compound, space group, system, observed, theory, remark, result
CuGaOTe, P3m1, at 3 GPa, -, PBE, -, atomic volume 18.7 Å^3/atom
rhombohedral Ta₂AuLiO₆, "R3, #146", at the lattice parameters of LiAgTa₂O₆, -, PBE, -, average nearest-neighbour interatomic distance 2.009 Å; mean Au-site bond distance (CN = 3) 2.319 Å
cubic In₃BP₄, "P4̄3m, #215", -, -, PBEsol+D3(BJ), -, atomic volume 21.0 Å^3/atom
orthorhombic GaY₃O₆, "Cmc2₁, #36", +0.5% [001] uniaxial strain, -, PBEsol, -, E_strained − E_unstrained 0.227 meV per atom; uniaxial normal stress (compression negative) 1.286 GPa
OsRu3B8, Amm2, -, -, SevenNet-l3i5 (machine-learned potential), -, atomic volume 9.2 Å^3/atom
zinc-blende GaP, -, -, "Poisson's ratio = 0.31 (single crystal), Knoop hardness = 8.24 GPa, longitudinal speed of sound = 6.33 km/s, transverse speed of sound = 3.75 km/s, Debye temperature = 460 K (zincblende, 300 K)", PBE+D3(BJ), -, "Poisson's ratio ν_H in the Hill approximation 0.237; theoretical Vickers hardness (H_v, empirical model) 7.990 GPa; longitudinal wave speed c_L in a polycrystal 6.091 km s⁻¹; polycrystalline shear wave velocity 3.574 km s⁻¹; Debye temperature from elastic constants 433.2 K"
cubic CoVSi, "F4̄3m, #216", "-3% equibiaxial strain in (001), other strain components zero", -, PBEsol, doubtful, one-third of the trace of the high-frequency dielectric tensor 27.60; direction-averaged n(0) 5.253
cubic AlCdPtSc, "F4̄3m, #216", -, -, PET-OMat-S (machine-learned potential), -, c11 95.02 GPa; c12 107.4 GPa; c44 59.11 GPa
monoclinic TaScCl₈, "P2, #3", -, -, PBE+D3(BJ), -, wavenumber of the lowest-lying optical phonon at the Brillouin zone centre (negative if imaginary) 42.44 cm^-1
hexagonal CoGe, "P6₃/mmc, #194", -, -, PBEsol, -, "near-Fermi-level density of states (DOS, window half-width ≈ 0.2 eV) 0.940 states/eV per atom; E − E(P213) 547.4 meV per atom"
trigonal Sn₂TiSSe₅, "P3m1, #156", -, -, PET-OMat-S+D3(BJ) (machine-learned potential), without LO-TO splitting, highest optical phonon frequency at Γ 321 cm^-1
monoclinic Ge₂HfN₄, "Pm, #6", -, -, PET-OMat-S (machine-learned potential), -, atomic volume 14.2 Å^3/atom
trigonal In₃NP₂, "P3m1, #156", -, -, PBE, without LO-TO splitting, highest optical phonon frequency at Γ 472 cm^-1
Ba2MnFeO6, P4/mmm, -, -, AM05+U, -, "near-Fermi-level density of states (DOS, window half-width ≈ 0.2 eV) 0.356 states/eV per atom; DOS spin polarization near E_F 28.83 %; largest on-site spin moment 3.743 Bohr magnetons"
tetragonal HfZr₂CN₂, "I4/mmm, #139", -, -, WC, -, "near-Fermi-level density of states (DOS, window half-width ≈ 0.2 eV) 0.264 states/eV per atom"
EuPbTe2, R-3m, -, -, SevenNet-0 (machine-learned potential), -, c44 28.26 GPa
CuAl2-type NiZr₂, -, -, -, r2SCAN, -, "near-Fermi-level density of states (DOS, window half-width ≈ 0.2 eV) 0.942 states/eV per atom"
wurtzite ZnO, "P6₃mc, #186", -, "C33 = 221 GPa (hexagonal, single crystal, 293 K, ultrasonic), C44 = 42 GPa (wurtzite), Poisson's ratio = 0.348 (ceramic, 298 K, 1.8% porosity), longitudinal speed of sound = 6.4 km/s (hexagonal, point group 6mm, single crystal, extensional mode), transverse speed of sound = 2945 m/s, or 2.945 km/s (single crystal, thickness shear mode), Debye temperature = 400 K (wurtzite, 300 K)", PBE, -, c33 202.2 GPa; c44 36.62 GPa; Poisson's ratio ν_H in the Hill approximation 0.357; longitudinal wave speed c_L in a polycrystal 5.812 km s⁻¹; polycrystalline shear wave velocity 2.742 km s⁻¹; Debye temperature from elastic constants 396.9 K
orthorhombic MoNbHf₂Si₄, "Pmmm, #47", -, -, TPSS, doubtful: it includes the strain energy of another functional's geometry, ΔE_f -0.32 eV/atom
corundum V₂O₃, "R3̄c, #167", -, "a = 4.952, c = 14.002 Å (diffraction), density = 4.843 g/cm³ (corundum)", PBEsol, -, cell length a 4.774 Å; lattice constant c 14.23 Å; ρ 5.317 g/cm^3; average nearest-neighbour interatomic distance 1.947 Å; shortest O–neighbor distance in the first coordination shell 1.947 Å; d_max from O to its first coordination shell 2.012 Å
tetragonal NbScSr₂O₆, "P4/mmm, #123", -, -, r2SCAN, doubtful, conduction-band effective mass 0.46 m0
rhombohedral MnCo₆O₈, "R3̄m, #166", -, -, PBE+U, -, atomic volume 10.3 Å^3/atom
r-BN, -, -, "optical gap = 5.95 eV (3-layer polytype, 8 K, micro-photoluminescence)", GW (G₀W₀@PBE), -, calculated energy gap 5.71 eV
tetragonal ordered Ba₀.₅Sr₀.₅ZrO₃, "P4/mmm, #123", -, -, PBEsol, without LO-TO splitting, highest optical phonon frequency at Γ 757 cm^-1